CdHgZnTe3 (Cm); PBEsol (remark: doubtful: it includes the strain energy of another functional's geometry); E_form: -0.3 eV per atom
PtF4 (Fdd2); WC (remark: doubtful: it includes the strain energy of another functional's geometry); E_form: -1.3 eV per atom [experiment: formation enthalpy = -681.2 kJ/mol (at 298 K, by solution calorimetry)]
NaLiCu2O2 (Immm); MACE-MPA-0 (machine-learned potential); E_form: -1.1 eV per atom
ZnGeO3 (C2/m); SevenNet-0 (machine-learned potential); E_form: -1.6 eV per atom
ordered SnS1.25Se0.75 (Pm); MACE-MPA-0+D3(BJ) (machine-learned potential); E_form: -0.5 eV per atom
Sr3ZrTi2O9 (Cmmm); MACE-MPA-0 (machine-learned potential); E_form: -3.3 eV per atom
Ta4MoWC2N4 (Cm); r2SCAN; E_form: -0.8 eV per atom
ordered Cs0.5KRb0.5NO8Br (C222); vdW-DF; E_form: -0.5 eV per atom